First-principles data

According to DFT-r2SCAN, Na2Tm2B2TeO10 (space group P21/c) (at 600 kelvin) has a lattice thermal conductivity (a) of 1.7 W/(m K), a lattice thermal conductivity (b) of 1.7 W/(m K) and a lattice thermal conductivity (c) of 2.4 W/(m K).

At the r2SCAN+rVV10 level, Sc4Te5Se (space group C2/m) (at 300 kelvin) shows a lattice thermal conductivity (a) of 2.3 W/(m K), a lattice thermal conductivity (b) of 4.1 W/(m K) and a lattice thermal conductivity (c) of 1.8 W/(m K).

According to r2SCAN+rVV10, TiSb3S8 (space group R-3m) (at 600 kelvin) (remark: metallic, and in good metals electrons carry most of the heat; the lattice part leaves out scattering by electrons, so may be too high) has a lattice thermal conductivity (a) of 3.5 W/(m K), a lattice thermal conductivity (b) of 3.5 W/(m K) and a lattice thermal conductivity (c) of 0.99 W/(m K).

According to DFT-r2SCAN, AgTaWO6 (space group R3) (at 300 K) has a lattice thermal conductivity (a) of 4.6 W/(m K), a lattice thermal conductivity (b) of 4.6 W/(m K) and a lattice thermal conductivity (c) of 4.6 W/(m K).

According to r2SCAN+U, MgZnMn2O6 (space group R3) (at 600 K) has a lattice thermal conductivity (a) of 5.9 W/(m K), a lattice thermal conductivity (b) of 5.9 W/(m K) and a lattice thermal conductivity (c) of 4.0 W/(m K).

According to DFT-r2SCAN, SrS3 (space group P-421m) (at 300 K) has a lattice thermal conductivity of 1.5 W/(m K), an isotopically pure lattice thermal conductivity of 1.5 W/(m K), a lattice thermal conductivity in 100 nm grains of 1.2 W/(m K), a lattice thermal diffusivity of 0.90 mm²/s, an isochoric heat capacity of 1.67 MJ/(m³ K) and a heat capacity weighted anharmonic linewidth percent of frequency of 4.2.

According to r2SCAN+rVV10, Cs2Pt3S4 (space group Fmmm) (at 600 K) has a lattice thermal conductivity of 1.6 W/(m K), an isotopically pure lattice thermal conductivity of 1.6 W/(m K), a lattice thermal conductivity in 100 nm grains of 1.4 W/(m K), a lattice thermal diffusivity of 1.0 mm²/s, an isochoric heat capacity of 1.55 MJ/(m³ K) and a heat capacity weighted anharmonic linewidth percent of frequency of 2.7.

At the r2SCAN+rVV10 level, ZnAl2Te2Se2 (space group P1) (at 300 kelvin) shows a lattice thermal conductivity of 7.5 W/(m K), an isotopically pure lattice thermal conductivity of 7.8 W/(m K), a lattice thermal conductivity in 100 nm grains of 3.7 W/(m K), a lattice thermal diffusivity of 5.3 mm²/s, an isochoric heat capacity of 1.42 MJ/(m³ K) and a heat capacity weighted anharmonic linewidth percent of frequency of 0.76.

According to DFT-r2SCAN, Y3AgSiS7 (space group P63) (at 600 kelvin) has a lattice thermal conductivity of 0.99 W/(m K), an isotopically pure lattice thermal conductivity of 1.0 W/(m K), a lattice thermal conductivity in 100 nm grains of 0.91 W/(m K), a lattice thermal diffusivity of 0.51 mm²/s, an isochoric heat capacity of 1.95 MJ/(m³ K) and a heat capacity weighted anharmonic linewidth percent of frequency of 5.3.

At the DFT-r2SCAN level, LaZn2PN4 (space group I-42m) (at 600 K) shows a lattice thermal conductivity of 4.1 W/(m K), an isotopically pure lattice thermal conductivity of 4.1 W/(m K), a lattice thermal conductivity in 100 nm grains of 3.0 W/(m K), a lattice thermal diffusivity of 1.3 mm²/s, an isochoric heat capacity of 3.13 MJ/(m³ K) and a heat capacity weighted anharmonic linewidth percent of frequency of 3.6.

At the r2SCAN+rVV10 level, Ba2GdCl7 (space group P21/c) (at 300 kelvin) shows a lattice thermal conductivity of 0.66 W/(m K), an isotopically pure lattice thermal conductivity of 0.66 W/(m K), a lattice thermal conductivity in 100 nm grains of 0.59 W/(m K), a lattice thermal diffusivity of 0.46 mm²/s, an isochoric heat capacity of 1.43 MJ/(m³ K) and a heat capacity weighted anharmonic linewidth percent of frequency of 5.8.

According to DFT-r2SCAN, ZrCoBi (space group F-43m) (at 300 kelvin) has a lattice thermal conductivity of 17 W/(m K), an isotopically pure lattice thermal conductivity of 17 W/(m K), a lattice thermal conductivity in 100 nm grains of 10 W/(m K), a lattice thermal diffusivity of 8.6 mm²/s, an isochoric heat capacity of 1.99 MJ/(m³ K) and a heat capacity weighted anharmonic linewidth percent of frequency of 0.50. In the lab, ZrCoBi (F-43m) shows a thermal conductivity of 9 W/(m K) (polycrystal, 295 K, less the electrons' part).

At the r2SCAN+rVV10 level, Ca5MgTe6 (space group C2/m) (at 300 K) shows a lattice thermal conductivity (a) of 4.9 W/(m K), a lattice thermal conductivity (b) of 4.6 W/(m K) and a lattice thermal conductivity (c) of 4.8 W/(m K).

According to DFT-r2SCAN, TaPd2 (space group Immm) (at 600 kelvin) (remark: metallic, and in good metals electrons carry most of the heat; by r2SCAN, their part is 47 W/(m K) at 300 K; the lattice part leaves out scattering by electrons, so may be too high) has a lattice thermal conductivity (a) of 5.5 W/(m K), a lattice thermal conductivity (b) of 5.4 W/(m K) and a lattice thermal conductivity (c) of 4.2 W/(m K).

According to r2SCAN+rVV10, MgGa2Te4 (space group I-42m) (at 300 kelvin) has a lattice thermal conductivity (a) of 8.2 W/(m K), a lattice thermal conductivity (b) of 8.2 W/(m K) and a lattice thermal conductivity (c) of 3.3 W/(m K).

According to r2SCAN+U, Co2AlO4 (space group Imma) (at 600 K) has a lattice thermal conductivity of 17 W/(m K), an isotopically pure lattice thermal conductivity of 17 W/(m K), a lattice thermal conductivity in 100 nm grains of 11 W/(m K), a lattice thermal diffusivity of 4.4 mm²/s, an isochoric heat capacity of 3.94 MJ/(m³ K) and a heat capacity weighted anharmonic linewidth percent of frequency of 1.3.